formula, symmetry, case, measured, functional, remark, result
La₂Co₄InGa₃, "P-4m2, #115", "+1% [001] uniaxial strain, lateral dimensions fixed", -, r²SCAN, -, density of electronic states g(E) within roughly 0.2 eV on either side of the Fermi level 0.606 states/eV per atom; E(ε) − E(0) 0.695 meV per atom; uniaxial stress (tension positive) 1.553 GPa
VRh, P4/mmm, +3.38% shear strain between [110] and [001], -, r²SCAN, -, density of electronic states g(E) within roughly 0.2 eV on either side of the Fermi level 1.040 states/eV per atom; Fermi velocity averaged over the Fermi surface 4.523 10⁵ m/s; E(ε) − E(0) 6.217 meV per atom; shear stress 4.232 GPa
PtCu₃Al, "Imm2, #44", -, -, TM, -, density of electronic states g(E) within roughly 0.2 eV on either side of the Fermi level 0.314 states/eV per atom
Cu2Se3, R-3m, -, -, LDA (VWN), -, density of electronic states g(E) within roughly 0.2 eV on either side of the Fermi level 0.554 states/eV per atom
Mg₂TiVIr₂Zn₂, "P-4m2, #115", -, -, r2SCAN+SOC, -, density of electronic states g(E) within roughly 0.2 eV on either side of the Fermi level 0.656 states/eV per atom
URhGa₅, "P4/mmm, #123", +0.8% [100] uniaxial strain, -, r2SCAN+SOC, -, density of electronic states g(E) within roughly 0.2 eV on either side of the Fermi level 0.656 states/eV per atom
YbIrIn5, P4/mmm, -, -, HSE, -, density of electronic states g(E) within roughly 0.2 eV on either side of the Fermi level 0.245 states/eV per atom
Ge₂C₃, "R3m, #160", at 2 GPa, -, r²SCAN, -, density of electronic states g(E) within roughly 0.2 eV on either side of the Fermi level 0.133 states/eV per atom
Ti₂TaFe, "I4/mmm, #139", -, -, r²SCAN, -, density of electronic states g(E) within roughly 0.2 eV on either side of the Fermi level 0.993 states/eV per atom; spin polarization P close to the Fermi level -6.11 %; largest single-site spin moment (m_max) 1.257 μ_B
In₄Se₃S₂, "C2/m, #12", -, -, LAK, -, density of electronic states g(E) within roughly 0.2 eV on either side of the Fermi level 0.236 states/eV per atom
MnCo₃Pt₂Ni₂, "P-4m2, #115", at 4 GPa, -, HISS, -, density of electronic states g(E) within roughly 0.2 eV on either side of the Fermi level 0.337 states/eV per atom; spin polarization P close to the Fermi level -38.16 %; largest single-site spin moment (m_max) 4.064 μ_B
YScAu₂Si₂, "P3m1, #156", constrained to the YScAu₂Ge₂ lattice, -, r²SCAN, "doubtful: the average over energy may be far from the value at the Fermi level itself, and can even change the other way", density of electronic states g(E) within roughly 0.2 eV on either side of the Fermi level 0.356 states/eV per atom
SnHfMoS₆, "P3m1, #156", -, -, r2SCAN+SOC, -, density of electronic states g(E) within roughly 0.2 eV on either side of the Fermi level 0.195 states/eV per atom
La4Au3Ge, Pmm2, -, -, r2SCAN+SOC, -, density of electronic states g(E) within roughly 0.2 eV on either side of the Fermi level 0.832 states/eV per atom
Nb₃Co₂NiSi₃, "P3m1, #156", -, -, GGA-PBEsol, -, density of electronic states g(E) within roughly 0.2 eV on either side of the Fermi level 0.483 states/eV per atom
Eu₂CuAu₃Ge₄, "C222, #21", -, -, GGA-PBEsol, -, density of electronic states g(E) within roughly 0.2 eV on either side of the Fermi level 1.278 states/eV per atom; spin polarization P close to the Fermi level 77.50 %; largest single-site spin moment (m_max) 6.494 μ_B
Ca₂TaCo₄Si₃, "P-4m2, #115", constrained to the Ca₂TaIr₄Si₃ lattice, -, MS2, -, density of electronic states g(E) within roughly 0.2 eV on either side of the Fermi level 0.674 states/eV per atom
Mg₂Ir₃Ga, "R-3m, #166", -, -, TPSS, -, density of electronic states g(E) within roughly 0.2 eV on either side of the Fermi level 0.889 states/eV per atom
Hf₃Zr₃CoBi₂, "P-62m, #189", -, -, WC, -, density of electronic states g(E) within roughly 0.2 eV on either side of the Fermi level 0.785 states/eV per atom
NiCu₄In₃, "P3m1, #156", -, -, GGA-PBEsol, doubtful, density of electronic states g(E) within roughly 0.2 eV on either side of the Fermi level 0.521 states/eV per atom
FeCo7, Fm-3m, -, -, r²SCAN, -, density of electronic states g(E) within roughly 0.2 eV on either side of the Fermi level 0.607 states/eV per atom; spin polarization P close to the Fermi level -61.06 %; largest single-site spin moment (m_max) 2.873 μ_B
AgCuAl, "Imma, #74", -, -, GGA-PBEsol, -, density of electronic states g(E) within roughly 0.2 eV on either side of the Fermi level 0.216 states/eV per atom
Pt₂In₃, "P-3m1, #164", "-3% [11-20] uniaxial strain, lateral dimensions fixed", -, vdW-DF, -, density of electronic states g(E) within roughly 0.2 eV on either side of the Fermi level 0.245 states/eV per atom
PdSe, "Fm-3m, #225", -, -, rVV10, -, density of electronic states g(E) within roughly 0.2 eV on either side of the Fermi level 0.620 states/eV per atom; Fermi velocity averaged over the Fermi surface 8.916 10⁵ m/s; ΔE relative to R-3m 1.45 meV per atom
Co₂PtNi, "P4/mmm, #123", (001)-plane biaxial strain: -0.8%, -, OFR2, -, density of electronic states g(E) within roughly 0.2 eV on either side of the Fermi level 0.842 states/eV per atom; Fermi velocity averaged over the Fermi surface 3.745 10⁵ m/s; spin polarization P close to the Fermi level -58.73 %; largest single-site spin moment (m_max) 1.821 μ_B
WC-type MoN, P-6m2, -, MoN (P63mc): shear modulus 190 GPa (ultrasonic sound velocities), r²SCAN, -, density of electronic states g(E) within roughly 0.2 eV on either side of the Fermi level 0.535 states/eV per atom; Fermi velocity averaged over the Fermi surface 6.437 10⁵ m/s; G_VRH 180.8 GPa; isotropic Young's modulus in the Voigt–Reuss–Hill (VRH) scheme 466.3 GPa; C11 637.4 GPa; C12 182.7 GPa
Ta3Cd2, I4/mmm, -, -, r²SCAN, -, density of electronic states g(E) within roughly 0.2 eV on either side of the Fermi level 0.464 states/eV per atom
Y₂Co₅P₂, "P4/mmm, #123", (001)-plane biaxial strain: +1.5%, -, r²SCAN, -, density of electronic states g(E) within roughly 0.2 eV on either side of the Fermi level 0.607 states/eV per atom; spin polarization P close to the Fermi level 11.51 %; largest single-site spin moment (m_max) 1.479 μ_B
Zr₄NbC₅, "I4/m, #87", -, -, GGA-PBEsol, -, density of electronic states g(E) within roughly 0.2 eV on either side of the Fermi level 0.224 states/eV per atom
Hf₃Sc₂In₃, "Immm, #71", -, -, r²SCAN, -, density of electronic states g(E) within roughly 0.2 eV on either side of the Fermi level 0.590 states/eV per atom; G_VRH 51.91 GPa; isotropic Young's modulus in the Voigt–Reuss–Hill (VRH) scheme 131.6 GPa; Poisson's ratio (Voigt–Reuss–Hill average) 0.267; polycrystalline longitudinal elastic wave velocity v_l 4.220 km/s; polycrystalline transverse sound velocity 2.379 km/s
Co₅Si₃, "Cmmm, #65", -, -, GGA-PBEsol, -, density of electronic states g(E) within roughly 0.2 eV on either side of the Fermi level 0.565 states/eV per atom; spin polarization P close to the Fermi level 2.34 %; largest single-site spin moment (m_max) 0.364 μ_B
Ba2FeTaO6, P4/mmm, -0.8% biaxial strain in the (001) plane, -, r2SCAN+rVV10, not the ground state, density of electronic states g(E) within roughly 0.2 eV on either side of the Fermi level 0.160 states/eV per atom; spin polarization P close to the Fermi level -71.94 %; largest single-site spin moment (m_max) 3.961 μ_B